DFT results

When YCoGa2 (Cmcm) (compare: mixture) is calculated with RPBE, the V$_{RPBE}$ is 17.98 Å³/atom and the RPBE enthalpy of formation ΔH$_{f}$ at 0 K is -0.505 eV atom⁻¹.

We ran RPBE on alpha-LaB$_{3}$O$_{6}$ (compare: structure) and found that its V$_{RPBE}$ is 11.22 Å³/atom and its RPBE enthalpy of formation ΔH$_{f}$ at 0 K is -2.608 eV atom⁻¹. As measured, it has a volume of 10.53 Å³/atom (diffraction).

We ran RPBE on Co$_{2}$(CN$_{2}$)$_{3}$ (R-3c) (compare: elements) and found that its V$_{RPBE}$ is 10.34 Å³/atom and its RPBE enthalpy of formation ΔH$_{f}$ at 0 K is 0.396 eV atom⁻¹.

When NbMoSeS$_{2}$ (P2$_{1}$/m) (compare: mixture) is calculated with RPBE, the V$_{RPBE}$ is 19.13 Å³/atom and the RPBE enthalpy of formation ΔH$_{f}$ at 0 K is -0.762 eV atom⁻¹.

When CaCu4P2 (R-3m) (compare: structure) is calculated with RPBE, the V$_{RPBE}$ is 15.58 Å³/atom and the RPBE enthalpy of formation ΔH$_{f}$ at 0 K is -0.391 eV atom⁻¹.

When CaMgPb$_{2}$ intermetallic (Fm-3m) (compare: mixture) is calculated with RPBE, the V$_{RPBE}$ is 29.65 Å³/atom and the RPBE enthalpy of formation ΔH$_{f}$ at 0 K is -0.262 eV atom⁻¹.

When the yttrium palladium telluride Y$_{5}$PdTe$_{4}$ (R-3m) (compare: mixture) is calculated with RPBE, the V$_{RPBE}$ is 29.55 Å³/atom and the RPBE enthalpy of formation ΔH$_{f}$ at 0 K is -1.185 eV atom⁻¹.

When TaNBr (Pmmn) (compare: mixture) is calculated with RPBE, the V$_{RPBE}$ is 24.37 Å³/atom and the RPBE enthalpy of formation ΔH$_{f}$ at 0 K is -0.902 eV atom⁻¹.

We ran RPBE on Li$_{2}$HPO$_{4}$ (Pmn2$_{1}$) (compare: mixture) and found that its V$_{RPBE}$ is 11.41 Å³/atom and its RPBE enthalpy of formation ΔH$_{f}$ at 0 K is -1.970 eV atom⁻¹.

When ZrGa2 (Cmmm) (compare: structure) is calculated with RPBE, the V$_{RPBE}$ is 18.50 Å³/atom and the RPBE enthalpy of formation ΔH$_{f}$ at 0 K is -0.543 eV atom⁻¹. In the lab, it shows a volume of 17.69 Å³/atom (diffraction).

We ran RPBE on SrIn$_{3}$ intermetallic (P6$_{3}$/mmc) (compare: mixture) and found that its V$_{RPBE}$ is 31.01 Å³/atom and its RPBE enthalpy of formation ΔH$_{f}$ at 0 K is -0.309 eV atom⁻¹.

We ran RPBE on Ti$_{3}$B$_{2}$C$_{2}$ (R-3m) (compare: mixture) and found that its V$_{RPBE}$ is 9.68 Å³/atom and its RPBE enthalpy of formation ΔH$_{f}$ at 0 K is -0.883 eV atom⁻¹.